Task: estimate the PBE result for LaScSi2O7 in C2.
Answer: calculated smallest valence-to-conduction band gap at the same k-point 4.759 eV

Q: What does PBEsol give for PbMgSSe in Pmm2?
A: The calculated smallest valence-to-conduction band gap at the same k-point is 0.355 eV.

Q: What does PBE+D3(BJ) give for W2MoS6 in Cm (+1.2% equibiaxial strain in (001))?
A: The maximum distance from W to its first-shell neighbors is 2.415 Å and the strain component in the direction normal to (001) is -0.325 %.

Task: estimate the PBEsol result for 4H-ZnS in P6_3mc (remark: without LO-TO splitting).
Answer: highest Γ-point phonon frequency 338 1/cm
Measurements on ZnS (F-43m) find a highest zone-centre phonon of 277 cm⁻¹ (Raman scattering at room temperature).

Task: estimate the SCAN result for Bi2FeAlO6 in R3 (+3% [0001] uniaxial strain).
Answer: net magnetization 0.5 μ_B/atom

Task: estimate the LDA result for BeSiN2 in P-6m2 (remark: doubtful; without LO-TO splitting).
Answer: highest Γ-point phonon frequency 1068 1/cm

Q: What does RPBE give for NaTiSSe in Pmm2 (+3% biaxial strain in the (001) plane)?
A: The density of states within about 0.2 eV of the Fermi energy is 0.605 states/eV per atom, the spin polarisation of the electronic states near the Fermi level is 96.40 % and the largest atomic spin magnetic moment is 0.854 μ_B.

Q: What does PET-OMat-S (machine-learned potential) give for Li6Cl5I in Cmmm (remark: without LO-TO splitting)?
A: The highest Γ-point phonon frequency is 384 1/cm.

Task: estimate the r2SCAN result for LaFeSi in P4/nmm (-3% [001] uniaxial strain).
Answer: volume 20 A^3/atom

Task: estimate the PET-OMAD-S+D3(BJ) (machine-learned potential) result for BaB6 in Pm-3m (-3.6% equibiaxial strain in (110)).
Answer: strain-induced change in total energy 33.80 meV atom⁻¹ and average in-plane stress (σxx + σyy)/2 (tensile > 0) -14.77 GPa

Q: What does PBE give for PbSi9 in I-4?
A: The single-crystal elastic constant C13 is 50.67 GPa, the single-crystal elastic constant C33 is 133.1 GPa, the single-crystal elastic constant C44 is 65.20 GPa, the VRH Poisson's ratio is 0.218, the isotropic aggregate VP is 6.564 km/s and the polycrystalline transverse sound velocity is 3.941 km/s.

Task: estimate the rev-vdW-DF2 result for BN in P-6m2 (-3% [11-20] uniaxial strain).
Answer: volume 9 A^3/atom
In the lab, unstrained BN (F-43m) shows a volume of 5.91 Å³/atom (diffraction).

Q: What does PBE give for Ge3Si in P-6m2?
A: The volume is 23 A^3/atom.

Q: What does PBE give for Ni3N in P6322 (-2% biaxial strain in the (0001) plane)?
A: The calculated Eg is 0.0 eV.

Task: estimate the PBE result for Nb2S5 in Pmmn (at 4 GPa) (remark: doubtful: it includes the strain energy of another functional's geometry).
Answer: relative enthalpy ΔH vs. the I4/mmm polymorph -317.3 meV atom⁻¹

Q: What does PBE give for CdSb in Pbca ((010) plane strained biaxially by -3%, remaining dimensions unchanged)?
A: The ⟨dNN⟩ is 2.806 Å, the shortest bond length from Sb to its first coordination sphere is 2.806 Å and the maximum distance from Sb to its first-shell neighbors is 3.103 Å.

Task: estimate the PET-OMAD-S (machine-learned potential) result for TeMoO6 in P4/mmm.
Answer: single-crystal elastic constant C44 58.64 GPa

Q: What does rev-vdW-DF2 give for SnGeBi2Te5 in R3m (+1.5% shear, axes [1-100] and [0001])?
A: The ⟨dNN⟩ is 3.025 Å, the shortest bond length from Te to its first coordination sphere is 2.863 Å and the maximum distance from Te to its first-shell neighbors is 3.419 Å.

Task: estimate the MACE-MPA-0 (machine-learned potential) result for WCrO4 in Cmmm (+1.5% [001] uniaxial strain) (remark: doubtful: it relaxed to a cell whose proportions differ from the given one's by over 8%).
Answer: strain-induced change in total energy 2.487 meV atom⁻¹ and longitudinal stress in uniaxial tension (+) or compression (−) 4.725 GPa

Q: What does PET-OMAD-S (machine-learned potential) give for L10 NiZn in P4/mmm ((001) plane strained biaxially by -2.4%, remaining dimensions unchanged)?
A: The lowest optical phonon frequency at Γ (imaginary shown as negative) is 236.1 1/cm.

Q: What does PBEsol give for Au5CoSn2 in Pmm2 (under 2.5 GPa)?
A: The net magnetization is 0.2 μ_B/atom.

Q: What does r2SCAN give for MnFeCo3Pt3 in R-3m (remark: doubtful: it includes the strain energy of another functional's geometry)?
A: The formation energy is -0.2 eV per atom.

Task: estimate the r2SCAN result for Li6O2ClBr in P4/mmm (+2% biaxial strain in the (001) plane, other dimensions held).
Answer: strain-induced change in total energy 3.687 meV atom⁻¹ and average in-plane stress (σxx + σyy)/2 (tensile > 0) 2.364 GPa

Task: estimate the PBE result for Ba2VRuO6 in P4/mmm (+1.2% shear strain between [100] and [001]) (remark: doubtful).
Answer: spin polarisation of the electronic states near the Fermi level -3.85 %

Task: estimate the PBEsol result for Al3V2As3 in R32 (non-spin-polarized).
Answer: unit-cell edge length a 6.803 Å, lattice parameter c 9.118 Å, calculated density 5.557 g/cm3 and ⟨dNN⟩ 2.534 Å

Q: What does MACE-MPA-0 (machine-learned potential) give for SrPbSn in P6_3/mmc?
A: The bulk elastic modulus is 30 GPa.

Task: estimate the PET-OMAD-S (machine-learned potential) result for Y3Sc2InP6 in P3m1.
Answer: volume 20 A^3/atom

Task: estimate the WC result for NbNi9Al2 in P4/mmm (-0.75% [100] uniaxial strain) (remark: doubtful).
Answer: density of states within about 0.4 eV of the Fermi energy 0.499 states/eV per atom

Q: What does SevenNet-0 (machine-learned potential) give for Ti4MoCN4 in Imm2?
A: The bulk elastic modulus is 279 GPa.

Task: estimate the optB88-vdW result for ZrSiC2 in P3m1.
Answer: calculated smallest valence-to-conduction band gap at the same k-point 0.774 eV

Q: What does CHGNet 0.3.0+D3(BJ) (machine-learned potential) give for Sb2Te3 in R-3m (-1.5% equibiaxial strain in (0001)) (remark: without LO-TO splitting)?
A: The highest Γ-point phonon frequency is 125 1/cm.
Measurements on unstrained Sb2Te3 (R-3m) find a highest zone-centre phonon of 166.4 cm⁻¹ (Raman).

Q: What does PBEsol give for ReMnPt4Ga2 in R-3m (under 1.5 GPa) (remark: doubtful: the cell may not be fully relaxed)?
A: The net magnetization is 0.6 μ_B/atom.